Computed values

Compound	Space group	Case	Method	Calculated Eg (G0W0) [eV]	measured
TlAlI4	P21/c	-	G₀W₀@r2SCAN	5.38	-
Ag2CdS3SiTe	Cm	-	G₀W₀@r2SCAN	1.68	-
pyrochlore Lu2Ti2O7	Fd-3m	-	G₀W₀@r2SCAN	4.57	-
Ca2O3Sr	P-3m1	-	G₀W₀@r2SCAN	6.01	-
GaAlSb2	I-42d	-	G₀W₀@r2SCAN	1.55	-
AsK2P2	Fddd	against: InP	G₀W₀@r2SCAN	2.08	-
KZn(HPO4)(H2PO4)·H2O	P-1	-	G₀W₀@r2SCAN	8.26	-
CdInPS	R3m	-	G₀W₀@r2SCAN	1.70	-
Cd2GeO4	Pnma	atoms: as cut	G₀W₀@r2SCAN	3.62	band gap 3.15 eV (indirect)
Lu2O2S	P-3m1	-	G₀W₀@r2SCAN	4.79	optical gap 4.48 eV (at an unstated temperature, by diffuse reflectance, on a powder)
ordered Mg0.5Cd0.5SiP2	I-4	against: GaP	G₀W₀@r2SCAN	2.34	-
AlP3Si	Pnma	-	G₀W₀@r2SCAN	0.95	-
BaGaH5	Pmn21	-	G₀W₀@r2SCAN	5.31	-
InMg2O6Ta	R3	-	G₀W₀@r2SCAN	6.30	-
B2Cs2O6Zr	R-3m	-	G₀W₀@r2SCAN	6.23	-
AlSbTeZn	R3m	-	G₀W₀@r2SCAN	2.28	-
ordered Sb2Te1.5S1.5	Cm	-	G₀W₀@r2SCAN	0.29	-
Bi2CaMg2	P-3m1	-	G₀W₀@r2SCAN	1.48	-
GeIn2Se	I-42d	-	G₀W₀@r2SCAN	0.40	-
ordered Rb0.5Na0.5OH	I4/mcm	-	G₀W₀@r2SCAN	7.20	-
FKO4SSn	P-1	-	G₀W₀@r2SCAN	6.31	-
P2S8Zn3	P-4n2	-	G₀W₀@r2SCAN	4.04	band gap 3.12 eV (optical)
O6Sc2Te	P321	-	G₀W₀@r2SCAN	5.79	-
S6SiSn2	Ibam	-	G₀W₀@r2SCAN	3.21	-